At the revPBE level, Mg48Si34O85(OH)62 (space group Pm) shows a mean atomic volume of 10.9 A^3/atom.
At the r²SCAN+D4 level, red bronze KMo₃O₉ (space group C2/m, monoclinic) shows a mean atomic volume of 13.4 A^3/atom. As measured, it has a volume of 13.59 Å³/atom (diffraction).
According to SCAN, fluorite CaF₂ has a mean atomic volume of 13.2 A^3/atom. Experiment gives it a volume of 13.59 Å³/atom (diffraction).
At the HSE06 level, tetragonal EuIr₂Si₂ (space group I4/mmm, tetragonal) shows a mean atomic volume of 17.2 A^3/atom. Experiment gives EuIr2Si2 (I4/mmm) a volume of 16.78 Å³/atom (diffraction).
According to r²SCAN+D3, orthorhombic Ba₂YInSe₅ (space group Cmc2₁, orthorhombic) has a mean atomic volume of 29.8 A^3/atom. When it is measured, the volume is 29.37 Å³/atom (153 K, diffraction).
According to optB88-vdW, rhombohedral PrAlO₃ has a mean atomic volume of 10.9 A^3/atom. In the lab, it shows a volume of 10.78 Å³/atom (diffraction).
According to vdW-DF3-opt2, orthorhombic YNiC₂ (space group Amm2, orthorhombic) has a mean atomic volume of 12.0 A^3/atom.
According to vdW-DF3-opt2, orthorhombic NaIn(TeO₃)₂ (space group Pbca, orthorhombic) has a mean atomic volume of 15.0 A^3/atom. When NaIn(TeO3)2 (Pbca) is measured, the volume is 14.96 Å³/atom (298 K, diffraction).